At the PBE level, rhombohedral Sn2CSi (R3m, #160) shows a volume of 22.5 Å³ per atom.
At the SevenNet-0 (machine-learned potential) level, CuNiAl3 (P3m1) shows a volume of 14.4 Å³ per atom.
At the PBE level, MgGeO3 (I4/mcm) (at 10 GPa) shows a volume of 9.4 Å³ per atom. As measured, MgGeO3 (C2/c) at ambient pressure has a volume of 10.88 Å³/atom (293 K, diffraction).
At the SCAN level, tetragonal FeCo3 (P4/mmm, #123) shows a volume of 10.9 Å³ per atom.
According to PBE, tetragonal GaAl6As7 (I-4m2, #119) has a volume of 23.8 Å³ per atom.
According to LDA, rhombohedral HgMgSeTe (R3m, #160) has a volume of 29.8 Å³ per atom.
According to SevenNet-0 (machine-learned potential), hexagonal HfWN2 (P-6m2, #187) has a volume of 10.3 Å³ per atom.
According to r2SCAN, cubic niobium (Fm-3m, #225) has a volume of 18.7 Å³ per atom. In experiments on Nb (Im-3m), the volume is 18.07 Å³/atom (diffraction).
According to SevenNet-l3i5 (machine-learned potential), InGaN2 (P3m1) (-2% uniaxial strain along [11-20]) has a volume of 13.8 Å³ per atom.
According to PBEsol, monoclinic AgNi2Al3 (P2/m, #10) has a volume of 13.3 Å³ per atom.
At the PBE level, monoclinic Ti3Si3N8 (Pm, #6) shows a volume of 12.3 Å³ per atom.
According to PBEsol, rhombohedral AlIn2GaO6 (R3, #146) (under biaxial strain of -1.5% in the (0001) plane) has a volume of 10.9 Å³ per atom.
According to PBEsol, trigonal MgZn3O4 (P3m1, #156) (under biaxial strain of -1.2% in the (11-20) plane) has a volume of 11.7 Å³ per atom.
At the PBEsol level, YGaAl4N6 (Cm) shows a volume of 11.7 Å³ per atom.
According to MACE-MPA-0 (machine-learned potential), cubic Ba2ZrSnO6 (Fm-3m, #225) has a volume of 15.0 Å³ per atom.
At the PET-MAD-S 1.6 (machine-learned potential) level, orthorhombic Y2GaIn2As (Amm2, #38) shows a volume of 23.3 Å³ per atom.
According to PBEsol, cubic Mg3ZnSe4 (P-43m, #215) has a volume of 25.2 Å³ per atom.
According to rev-vdW-DF2, cubic silver (Fm-3m, #225) has a volume of 17.5 Å³ per atom. Experimentally, Ag (Fm-3m) has a volume of 16.87 Å³/atom (diffraction).
According to LDA, monoclinic In4Ga2P3As3 (Cm, #8) (under biaxial strain of +3% in the (001) plane) has a volume of 25.3 Å³ per atom.
According to PBEsol, cubic SRO (under an applied pressure of 10 GPa) has a volume of 11.4 Å³ per atom. Experimentally, SrRuO3 (Pnma) at ambient pressure has a volume of 12.08 Å³/atom (diffraction).
At the PET-OMat-S (machine-learned potential) level, hexagonal Au2AlSn (P-6m2, #187) (under uniaxial strain of -0.75% in the [0001] direction) shows a volume of 21.3 Å³ per atom.
At the PBEsol level, orthorhombic NbWMo2Ge8 (Pmmm, #47) shows a volume of 15.1 Å³ per atom.
At the MACE-MPA-0 (machine-learned potential) level, rhombohedral CdZn4S4Se (R3m, #160) (under uniaxial strain of -2.4% in the [11-20] direction) shows a volume of 21.8 Å³ per atom.
According to rev-vdW-DF2, orthorhombic Si5C7 (Amm2, #38) has a volume of 12.9 Å³ per atom.
At the PBEsol level, trigonal ZrTiVN3 (P3m1, #156) (under uniaxial strain of -1.6% in the [1-100] direction) shows a volume of 9.7 Å³ per atom.
According to PBEsol, hexagonal rubidium graphite (P6/mmm, #191) has a volume of 13.3 Å³ per atom.
According to LDA, hexagonal MgZnSe2 (P6_3mc, #186) (under biaxial strain of +2.4% in the (0001) plane) has a volume of 24.2 Å³ per atom.
At the PBE+D3(BJ) level, monoclinic InVN2Cl2 (Cm, #8) shows a volume of 18.8 Å³ per atom.
According to r2SCAN, TiNbRu4Al2 (R-3m) (-0.5% biaxial strain in the (0001) plane) has a volume of 14.1 Å³ per atom.
According to PBEsol, tetragonal MnCo4Ni3 (P-4m2, #115) (under biaxial strain of +1.5% in the (100) plane) has a volume of 10.7 Å³ per atom.
At the PBE+D3(BJ) level, hexagonal W2S3Se (P-6m2, #187) (ordered, space group P-6m2, 20% unlike pairs) shows a volume of 18.0 Å³ per atom.
At the SevenNet-l3i5 (machine-learned potential) level, tetragonal hafnium germanate (P-4m2, #115) shows a volume of 10.8 Å³ per atom. When HfGeO4 (I41/a) is measured, the volume is 10.34 Å³/atom (diffraction).